First-principles data

1. monoclinic hafnia: r2SCAN calculated direct band gap 4.608 eV [experiment: smallest direct gap = 5.61 eV (monoclinic, powder, 300 K, diffuse reflectance)]
2. AlTaO4 in Cmmm, at 6 GPa: PBEsol calculated direct band gap 1.861 eV
3. MgHf2O5 in Cmcm, -0.8% uniaxial strain along [010]: PBE0@PBE calculated direct band gap 7.368 eV
4. TeSe5 in C2, No. 5, pressure: 4.5 GPa: PBE+D3(BJ) (remark: doubtful: the gap is so narrow that the bands may be crossed or inverted) calculated direct band gap 0.052 eV
5. SiGe5N8 in Pm, +1.5% uniaxial strain along [001]: PBE+D3 calculated direct band gap 2.438 eV
6. cubic potassium niobate, -0.75% equibiaxial strain in (110): HSE06@PBE calculated direct band gap 3.977 eV
7. InGaAl2O6 in Cm, No. 8: PBEsol calculated direct band gap 2.808 eV
8. gamma-copper iodide in F-43m, No. 216: GW (G₀W₀@PBEsol) calculated direct band gap 1.907 eV [experiment: band gap = 3.0 eV (approximate)]